Computed values

HSE06+D3 run on rhombohedral strontium cadmium iodide (SrCd2I6) (space group R-3m) finished: calculated direct gap Eg^dir = 3.33 eV, ρ_calc = 5.40 g/cm3, decomposition energy (negative if stable) = 33 meV per atom
the Hubbard-I limit (on PBEsol, with multiplets scaled to measurement) run on Eu3(PO4)2 (space group R-3m) finished: Hubbard-I f-ion valence = 2